According to PBE, SnSi3CGe3 (space group Cm) (-0.75% biaxial strain in the (001) plane) has a lattice parameter along the a axis of 7.690 Å, a lattice constant b of 7.623 Å, a c of 6.559 Å, a ρ$_{calc}$ of 4.553 g/cm^3, a ⟨d$_{NN}$⟩ of 2.154 Å and a shortest Ge–neighbor distance in the first coordination shell of 2.383 Å.
According to r2SCAN, B1 silver bromide (pressurized to 6 GPa) has a mean atomic volume of 21.9 A^3/atom. Experimentally, AgBr (Fm-3m) at ambient pressure has a volume of 24.04 Å³/atom (diffraction).
At the LDA level, wurtzite cadmium selenide (+1% [0001] uniaxial strain) shows a strain energy of 0.498 meV atom⁻¹ and a σ$_{uniaxial}$ (tensile > 0) of 0.654 GPa.
At the r2SCAN level, Ge$_2$Sn (space group I-4m2) shows a calculated band gap of 0.00 eV.
At the PBEsol level, ordered InP$_{0.5}$As$_{0.5}$ (space group P-4m2) (+4.5% [001] uniaxial strain) shows a lattice parameter along the a axis of 4.169 Å, a c of 6.249 Å, a ρ$_{calc}$ of 5.129 g/cm^3, a ⟨d$_{NN}$⟩ of 2.590 Å, a shortest As–neighbor distance in the first coordination shell of 2.636 Å and a largest As–ligand distance in the first coordination shell of 2.636 Å.
According to PBEsol, tantalum dioxyfluoride (space group P4$_2$/mmc) (under biaxial strain of -2.4% in the (100) plane) has a mean atomic volume of 14.4 A^3/atom.
At the PBE level, TiSiO4 (space group P2) (+1.2% biaxial strain in the (001) plane) shows a mean atomic volume of 17.0 A^3/atom.
At the WC level, SrAl$_2$TiO$_6$ (space group P4/mmm) shows a harmonic mean of the directional hole effective masses of 0.629 m₀.